As measured, unstrained InS (Pnnm) has a smallest direct gap of 2.45 eV (single crystal, 290 K, electroreflectance). According to HSE06@PBE, hexagonal indium monosulfide (space group P-6m2) (on the lattice of InSe) has a calculated E_g^dir of 1.033 eV. At the GW (G₀W₀@PBE) level, trigonal PbCdSeTe (space group P3m1) shows a calculated E_g^dir of 1.863 eV. As measured, Ga0.5In0.5As (alloy, F-43m) has a band gap of 0.72 eV (polycrystal, 300 K, direct, n = 5e16 to 2.5e18 cm-3, photoconductivity). At the optB86b-vdW level, rhombohedral InGaAs2 (space group R3m) (on the lattice of InGaP2) (remark: doubtful: the gap is so narrow that the bands may be crossed or inverted) shows a calculated E_g^dir of 0.114 eV. At the HSE06@PBE level, rhombohedral TlSbO3 (space group R-3) shows a calculated E_g^dir of 3.267 eV. At the r2SCAN level, rhombohedral Li2GeMoO6 (space group R-3) (at 2 GPa) shows a calculated E_g^dir of 2.914 eV. At the TASK level, cubic Ag2LiScCl6 (space group Fm-3m) (at 3 GPa) shows a calculated E_g^dir of 3.790 eV. When GaP0.5As0.5 (alloy, F-43m) is measured, the smallest direct gap is 2.04 eV (polycrystal, 1e+17 carriers per cm³, 300 K, electroreflectance). According to GLLB-SC, tetragonal Ga2PAs (space group P-4m2) (+2.25% shear strain between [110] and [001]) has a calculated E_g^dir of 1.414 eV. At the HSE06 level, orthorhombic Ga2Al2SbPAs2 (space group Aem2) (-4.5% biaxial strain in the (010) plane, other dimensions held) shows a calculated E_g^dir of 1.076 eV. According to r2SCAN+rVV10, hexagonal WMo3Se8 (space group P-6m2) has a calculated E_g^dir of 1.374 eV. Experiment gives ZnSe (F-43m) a band gap of 2.71 eV (direct). According to HSE06@PBE, zinc-blende ZnSe has a calculated E_g^dir of 2.113 eV. According to WC, cubic rubidium cadmium bromide (space group Pm-3m) has a calculated E_g^dir of 1.232 eV. At the HSE06@PBE level, orthorhombic SnGe2SiO8 (space group Immm) shows a calculated E_g^dir of 3.428 eV. Measurements on GeO2 (rutile, P42/mnm) find a band gap of 4.6 eV (single crystal, spectroscopic ellipsometry). According to HSE06, hexagonal germania (space group P6_3/mmc) has a calculated E_g^dir of 4.546 eV. At the r2SCAN level, tetragonal HgZn3S4 (space group P-4m2) (+1.2% biaxial strain in the (001) plane) shows a calculated E_g^dir of 1.573 eV. At the HSE06@PBE level, orthorhombic InAl5P2As4 (space group Pmm2) (-1.2% biaxial strain in the (010) plane) shows a calculated E_g^dir of 1.874 eV. According to PBE, trigonal MgCdS2 (space group P3m1) (+4.5% uniaxial strain along [11-20]) has a calculated E_g^dir of 1.785 eV.